Calculated properties

DFT (r2SCAN) predicts that spinel zirconium(IV) nitride has a theoretical direct band gap of 1.15 eV. When Zr3N4 (cubic (c-Zr3N4), I-43d) is measured, the band gap is 1.6 eV. hybrid DFT (HSE06) gives trigonal Bi7Te10I [P3m1, trigonal] a theoretical direct band gap of 0.88 eV. r²SCAN+rVV10 gives NaBeP [P63/mmc] a theoretical direct band gap of 2.31 eV. hybrid DFT (HSE06) gives tetragonal Ga3Hg2Cu3Ge4Te16 [P-4, tetragonal] a theoretical direct band gap of 1.24 eV, a volumetric mass density of 5.91 g/cm3 and a formation energy with respect to competing phases of 14 meV atom⁻¹. hybrid DFT (HSE06) gives Th3P4 [I-43d] a theoretical direct band gap of 0.79 eV. In experiments on Th3P4 (I-43d), the band gap is 0.43 eV (Th3P4 type). hybrid DFT (HSE06) predicts that monoclinic barium metavanadate (BaV2O6) [C2/m, monoclinic] has a theoretical direct band gap of 4.51 eV and a theoretical band gap including spin-orbit coupling of 4.46 eV. hybrid DFT (HSE06) gives rhombohedral aluminum monotelluride (AlTe) [R3m, rhombohedral] a theoretical direct band gap of 2.43 eV and a theoretical band gap including spin-orbit coupling of 1.39 eV. hybrid DFT (HSE06) gives SiO2 [C2/m] a theoretical direct band gap of 7.63 eV. When SiO2 (P42/mnm) is measured, the optical gap is 8.75 eV (single crystal, 290 K, optical absorption threshold). hybrid DFT (HSE06) gives monoclinic HfB2O5 [P21/c, monoclinic] a theoretical direct band gap of 6.43 eV. hybrid DFT (HSE06) predicts that orthorhombic NiKF5 [P212121, orthorhombic] has a theoretical direct band gap of 3.52 eV. hybrid DFT (HSE06) gives monoclinic strontium orthosilicate a theoretical direct band gap of 6.37 eV and a theoretical band gap including spin-orbit coupling of 6.34 eV. r²SCANh predicts that cubic Pt2La2O7 [Fd-3m, cubic] has a theoretical direct band gap of 2.54 eV, a volumetric mass density of 8.93 g/cm3 and a formation energy with respect to competing phases of -13 meV atom⁻¹.